First-principles data

## Tl3BiTe2 (#139)
r²SCAN+rVV10 results
ΔEf: -0.10 eV atom⁻¹

## Tl2Ni3F8 (C2/m)
r²SCAN+U results
elongation of the equilibrium crystal shape: 1.1
equilibrium morphology flatness: 4.72
percentage of total facet area from the dominant form in the equilibrium morphology: 68 %
formation energy of a 5 nm nanoparticle: -2.138 eV atom⁻¹

## La2PtCu3 (#69)
DFT (r2SCAN) results
atomic volume: 21.1 Å³/atom

## C14 MgCo2 (#194)
DFT (r2SCAN) results
ΔEf: 0.02 eV atom⁻¹

## Sr16Al24O49Se3 (F-43m)
DFT (r2SCAN) results
D_calc: 3.21 g/cc
cohesive energy Ec: 6.08 eV atom⁻¹

## MgZnSe2 (P-4m2)
r²SCAN+rVV10 results
effective hole mass mh* along the direction of smallest mass: 0.90 m_e
maximum eigenvalue of the hole effective-mass tensor: 1.02 m_e
magnitude of the exchange splitting of the valence band edge: 0.00 eV
VB1–VB2 splitting at the VBM: 0.00 eV

## ScHO (R-3m)
vdW-DF3-opt2 results
ΔEf: -2.33 eV atom⁻¹

## CuGePS (#29)
the study of doping limits (r²SCAN, against HSE06's band edges) results
lowest Fermi level attainable by p-type doping, referenced to the VBM: -0.52 eV
n-type pinning energy below the CBM: 0.15 eV
doping limit (lesser of n-type and p-type): -0.52 eV

## NiPdSi2 (P21/m), (011) surface, slab: large
the study of adsorption in BEEF-vdW (on RPBE's structures) results
standard deviation of the hydrogen adsorption energy over the BEEF-vdW ensemble: 0.09 eV
standard deviation of the sulfur adsorption energy over the BEEF-vdW ensemble: 0.11 eV
spread of the difference between the H* and S* binding energies across the BEEF-vdW ensemble: 0.12 eV

## D023 ZrAl3 (I4/mmm)
DFT (r2SCAN) results
ΔEf: -0.53 eV atom⁻¹
measured: formation enthalpy -196 kJ/mol (Knudsen effusion)

## Ag2HgSnTeS3 (Cm), interstitial F
the study of a defect in HSE06 (with r²SCAN+rVV10's lattice and size correction) results
HSE06 donor ionization energy: 0.50 eV
HSE06 defect acceptor level above the VBM: 0.25 eV
deepest defect level from the nearest band edge (HSE06): 0.25 eV

## cubic pyrochlore Ca2Ta2O7, phosphorus interstitial
r²SCAN, against HSE06's band edges results
depth of the donor charge transition level from the CBM: 1.31 eV
acceptor transition level relative to the valence band maximum: 2.44 eV
depth ΔE of the deepest defect level from the closer of Ec and Ev: 1.64 eV

## MgHgSi2P4 (#82)
evGW0 from r²SCAN results
minimum vertical QP gap in eigenvalue-only self-consistent GW with fixed W (evGW0): 2.40 eV

## GdTiO3 (#62)
r²SCAN+rVV10 results
atomic volume: 11.6 Å³/atom

## Ta3W2Os (Cmmm)
DFT (r2SCAN) results
magnetic moment per atom: 0.00 μB per atom

## AgCdAlTe3 (#9)
HSE06+D3 results
ΔEf: -0.40 eV atom⁻¹